Calculated properties

ScPdNi2 (space group P4/mmm, no. 123), neutral Pd vacancy defect, periodic cell with 32 atoms by AM05 → average DOS within approximately ±0.4 eV of the Fermi level 0.995 states/eV per atom, spin polarization around the Fermi energy -13.35 %, max. atomic spin moment ms 0.155 μB
Ru3Co2Ni2 (space group Cm), (010) surface, 3.9 Å film by HSE06 (remark: doubtful: it includes the strain energy of another functional's geometry) → surface energy 2.09 J m⁻²
(100)-oriented Pt7Ga2Sn surface (space group I4/mmm, no. 139), d_slab = 6.1 Å by r2SCAN → WF 5.03 eV
Y2CrFe (space group R3m, no. 160), vanadium dopant on a Cr site, site fraction 1/7 by PBEsol → average DOS within approximately ±0.4 eV of the Fermi level 1.189 states/eV per atom
K3WO3F3 (space group R3), Ba substituting for K (site 2 of 3), 1 in 12 by r2SCAN → theoretical max. energy gap near EF 4.649 eV, theoretical E_gap (HOMO-LUMO) 0.082 eV; vs observed: undoped K3WO3F3 (monoclinic, Cm): band gap = 4.3 eV (298 K)
Ti3Ni4 (space group R-3, no. 148), Ta dopant on a Ti site, site fraction 1/12 by r2SCAN → unit-cell parameter a 11.19 Å, c-axis length 5.002 Å, mean distance between the dopant and its 10 nearest neighbours 2.627 Å, ΔV/V (per-atom volumes) 0.622 %
Nb8CN3 (space group P-3m1) by PBEsol → average DOS within approximately ±0.4 eV of the Fermi level 0.413 states/eV per atom
Ta5CN4 (space group P-6m2, no. 187), W dopant on a Ta site (site 3 of 3), with 20% tungsten by optB88-vdW → average DOS within approximately ±0.4 eV of the Fermi level 0.242 states/eV per atom
NpOI (space group P4/nmm, no. 129), ultrathin sheet, 3-layer slab by LDA+U → ionization energy 4.75 eV
LiMgPdSn (space group F-43m, no. 216) by r2SCAN → unit-cell parameter a 6.457 Å; vs observed: a = 6.412 Å (powder X-ray diffraction)
Sr6Si2SO (space group C2/m) by r2SCAN → theoretical electronic band gap 0.92 eV
NbMoS3Se (space group P1, no. 1), Cl dopant on a Se site, site fraction 1/6 by r2SCAN → average DOS within approximately ±0.4 eV of the Fermi level 0.451 states/eV per atom
GeAs2, neutral Ge vacancy defect (site 2 of 2) in a sheet, periodic cell with 48 atoms by HISS → ionization energy 5.78 eV
NbRu3Ge2 (space group P4/mmm) by r²SCAN+SOC → average volume per atom 14.3 Å³/atom
CaLaCuGa (space group F-43m, no. 216) by r²SCAN+SOC → average DOS within approximately ±0.2 eV of the Fermi level 0.640 states/eV per atom, average band velocity magnitude at EF 4.515 10⁵ m/s
NbTa5W3 (space group Imm2) by PBEsol → average DOS within approximately ±0.4 eV of the Fermi level 0.936 states/eV per atom, mixing enthalpy with respect to I4/mmm NbW8 and I4/mmm NbTa8 -54.14 meV per atom